Computed values

DFT-PBEsol predicts that Ba2NdAg2 in P4/mbm has a formation energy of -0.10 eV/atom.
r²SCAN+rVV10 predicts that In19As14Te7 in P31m has a volume per atom of 30.6 Å³ per atom.
r²SCAN+rVV10 gives ordered MgSn0.5Si0.5P2 in I-4 an energy separation to the next conduction band at the CBM of 0.56 eV, a minimum splitting between the top two valence bands near the VBM of 0.02 eV, a minimum eigenvalue of the hole effective-mass tensor of 0.66 m₀, a maximum eigenvalue of the hole effective-mass tensor of 0.81 m₀, a magnitude of the exchange splitting of the valence band edge of 0.00 eV and a splitting between the top two valence bands at the VBM of 0.08 eV.
DFT-PBEsol predicts that Hf3Ti3C2N3 in Cm has a formation energy of -1.45 eV/atom.
DD-r²SCANH with spin-orbit coupling gives NaBeAs in P63/mmc a calculated E_gap of 2.25 eV.
DFT-r2SCAN gives CsLiMg3(BF4)8 in P-1 an area fraction of the dominant facet family in the Wulff shape of 56 %, a Wulff shape flatness of 2.19, an elongation of the crystal's equilibrium form of 1.16 and a formation energy ΔEf for a 5 nm crystallite of -3.250 eV/atom.
DFT-r2SCAN predicts that MgTiGaB3 in P-3m1 has a net spin moment of 0.00 μ_B/atom.
r²SCAN+rVV10 predicts that the (102) surface of Tl3ZnCl5 in I4/mcm has a surface energy σ of 0.30 J/m2.
DFT-r2SCAN gives FeCoP in P-62m a bulk modulus K of 200 GPa.
DFT-r2SCAN predicts that Pt2SnSb in Pmmn has a volume per atom of 20.6 Å³ per atom.
DFT-r2SCAN predicts that a H interstitial (H_i) in ordered PdIn0.5Al0.5 in P63/mmc has a binding energy Eb of one inserted H atom of -0.28 eV, a volume change on inserting one H atom of 4.0 Å3 and a ΔM_tot of the cell on adding one H atom of 0.00 μ_B.
DFT-r2SCAN gives MgPtTeO6 in P-31c a shear modulus G of 74 GPa and a Young's modulus of 188 GPa.
DFT-r2SCAN gives YSc2Mo4Ge2Si2 in Immm an E_hull (compound itself excluded from the hull) of 118 meV atom⁻¹ and a D(EF) of 0.56 per eV per atom.
DFT-r2SCAN gives BaAg2GeS4 in I-42m a volumetric mass density of 4.85 g/cm^3, an E_hull (compound itself excluded from the hull) of -33 meV atom⁻¹ and a cohesive energy of 3.87 eV/atom. When BaAg2GeS4 (I-42m) is measured, the density is 4.898 g/cm³ (tetragonal, calculated from X-ray cell).
r²SCANh predicts that Sn2SiO4 in Cc has a formation energy of -1.96 eV/atom.
DFT-r2SCAN gives Ba2Sr(O2)3 in C2/m a volume per atom of 15.7 Å³ per atom.
r²SCAN+U gives orthorhombic La2TiO5 a volume per atom of 15.5 Å³ per atom. In the lab, it shows a volume of 15.32 Å³/atom (diffraction).
DFT-r2SCAN predicts that LiRhPd3Zn3 in R-3m has a shear modulus G of 65 GPa and a Young's modulus of 172 GPa.
G0W0 with spin-orbit coupling gives Sr4Cd2As2Se3 in P-3m1 a calculated E_gap of 1.49 eV.
G0W0@r²SCAN gives MgSi5P2 in P-4m2 a calculated smallest direct gap from G0W0 with spin-orbit coupling of 1.12 eV and a calculated offset of the smallest direct gap above the band gap in G0W0 with SOC of 0.00 eV.
DFT-r2SCAN gives CrRh2Ir4 in C2/m a formation energy of -0.10 eV/atom.
r²SCAN+rVV10 predicts that 1T-vanadium(II) chloride has a volume per atom of 21.1 Å³ per atom.
DFT-r2SCAN predicts that Rb4PbO4 in P-1 has a volumetric mass density of 4.83 g/cm^3, an E_hull (compound itself excluded from the hull) of -78 meV atom⁻¹ and a cohesive energy of 3.27 eV/atom.
DFT-r2SCAN predicts that NiIr2ZnGaGe2 in P4/nmm has a shear modulus G of 35 GPa and a Young's modulus of 98 GPa.